Simulation summary

| Formula | Space group | Method | Bulk modulus [GPa] | measured |
|---|---|---|---|---|
| cubic perovskite SnTiO3 | - | MACE-MPA-0 (machine-learned potential) | 186 | SnTiO3 (R-3): bulk modulus 23 GPa (synchrotron powder diffraction in a diamond anvil cell to 19 GPa) |
| rhodium | Fm-3m | LDA | 324 | bulk modulus 270.4 GPa (298 K, isothermal) |